Calculated properties

GGA-PBE run on LiO3Ta (R-3c) finished: calculated band gap = 3.07 eV [observed: LiO3Ta (R3c): band gap = 4.64 eV (optical absorption edge)]
HSE06@PBE run on MgO2Zn (R-3m), -1% uniaxial strain along [0001] finished: calculated band gap = 4.53 eV [observed: Mg0.5Zn0.5O (alloy): band gap = 4.5 eV (film, metastable solid solution)]
r²SCAN run on BiGe2O6Ta (Amm2) finished: calculated band gap = 2.53 eV
LDA run on Ge2O8SiSn (C2/m), C2/m order with 67% unlike pairs finished: calculated band gap = 1.90 eV
PBE+rVV10L run on Sc3In3AlN7 (Cm), +3% biaxial strain in the (001) plane, other dimensions held finished: calculated band gap = 1.12 eV
r²SCAN+rVV10 run on CdI4Pb (R-3m) finished: calculated band gap = 2.29 eV
PW91 run on CoPdRu2Si8 (R3m), at 9 GPa finished: calculated band gap = 0.00 eV
GGA-PBE run on IK (P6_3/mmc), at 1 GPa finished: calculated band gap = 3.93 eV [observed: IK (rocksalt, Fm-3m) at ambient pressure: band gap = 6.2 eV]
HSE06@PBE run on Ga3InSSe3 (P3m1), at 1.5 GPa finished: calculated band gap = 1.38 eV
mBJ run on AlO6Pb2Ta (Pmm2) finished: calculated band gap = 2.40 eV
LDA run on H (Cmmm) finished: calculated band gap = 5.78 eV [observed: H2 (solid, P63/mmc): optical gap = 10.9 eV (electronic excitation threshold at zero pressure)]
r²SCAN run on BaSi6N8 (Imm2), +1.8% shear strain between [001] and [010] finished: calculated band gap = 3.77 eV
LDA+U run on Sc2RuAlO6 (I4/m) finished: calculated band gap = 0.00 eV
GGA-PBE run on Sc2GaAlO6 (P-6m2), -3% biaxial strain in the (0001) plane finished: calculated band gap = 3.56 eV
GGA-PBE run on In2LaSn (P4/mmm), +0.5% biaxial strain in the (110) plane finished: calculated band gap = 0.00 eV
PBE0@PBE run on O5Ta2 (Cmmm) finished: calculated band gap = 4.64 eV [observed: O5Ta2 (phase not stated): band gap = 4.0 eV (approximate)]
LAK run on PdBrCl (Cc) finished: calculated band gap = 1.05 eV
RPBE run on Ag2CaHfSn4 (P4/mmm), -1.5% uniaxial strain along [110] finished: calculated band gap = 0.00 eV
r²SCAN run on BaCaO6Ti2 (Cm), on the lattice of BaSrTi2O6 finished: calculated band gap = 2.61 eV
r²SCAN run on AlB5P6 (Amm2), at 4 GPa finished: calculated band gap = 0.00 eV
HSE06@PBE run on Ga8SSe7 (P3m1) finished: calculated band gap = 1.53 eV
GGA-PBEsol run on AsNbPTa (Imm2), +4.5% shear strain between [001] and [010] finished: calculated band gap = 0.00 eV
HSE06@PBE run on CGe (P3m1) finished: calculated band gap = 2.67 eV
HSE run on Hf3S8Ti (P2/m) finished: calculated band gap = 1.10 eV
mBJ run on InScAl2O6 (I-42m), on the lattice of YScAl2O6 finished: calculated band gap = 3.35 eV
revPBE run on PtSe4Zr, 2D sheet finished: calculated band gap = 0.25 eV
PBE0@PBE run on O6Si2Zr (C222), +1.5% biaxial strain in the (001) plane finished: calculated band gap = 7.47 eV
HSE06@PBE run on CdMgO6Sn2 (R3), -1% biaxial strain in the (0001) plane finished: calculated band gap = 3.44 eV
PBE+D2 run on SrH2 (Fm-3m) finished: calculated band gap = 0.85 eV
LDA run on Cl8HfZr (P2), +1.5% biaxial strain in the (001) plane finished: calculated band gap = 3.38 eV
PBE+D3 run on AsB2N (Cmm2), on the lattice of B2NP finished: calculated band gap = 0.00 eV
HSE run on S2W (P6_3/mmc), on the lattice of WSe2 finished: calculated band gap = 1.12 eV [observed: unstrained S2W (P63/mmc): band gap = 1.35 eV (indirect)]